First-principles data

PBEsol predicts that SnHf2GeO8 in Immm, No. 71 (+2.4% strain along the [100] axis, no transverse cell relaxation) has a static permittivity of 20.6.
r2SCAN gives rutile (titanium(IV) oxide) a calculated band gap of 2.19 eV. Measurements on it find a band gap of 3.05 eV (rutile, crystalline).
PBE predicts that RuGe in Pm-3m, No. 221 (+2.4% strain along the [001] axis, no transverse cell relaxation) (remark: doubtful) has an energy relative to the unstrained cell of 9.064 meV/atom.
r2SCAN predicts that defect chalcopyrite CdGa2Se4 in I-4 (-1% biaxial strain in the (110) plane) has a hole mass (harmonic mean over directions) of 0.368 m_e, an energy relative to the unstrained cell of 1.418 meV/atom and a mean in-plane stress, positive in tension of -0.769 GPa.
PBEsol predicts that Fe2CuSr3O6 in P4/mmm, No. 123 (+2.25% uniaxial deformation along [100]) has a density of states within about 0.4 eV of the Fermi level of 0.429 states/eV per atom, a spin polarisation near the Fermi level of -66.62 % and a largest spin moment on one atom of 3.085 μB.
PBEsol gives zinc-blende gallium mononitride a volume of 11.4 Å³ per atom. In the lab, GaN (P63mc) shows a volume of 11.52 Å³/atom (diffraction).
PBEsol gives GeSi2C2Sn in Imm2, No. 44 a volume of 14.7 Å³ per atom.
MACE-MPA-0 (machine-learned potential) gives NaFeAs (sodium iron arsenide) in P4/nmm, No. 129 (ε_biax = -1.2% in the (001) plane) an energy relative to the unstrained cell of 1.683 meV/atom and a mean in-plane stress, positive in tension of -1.377 GPa.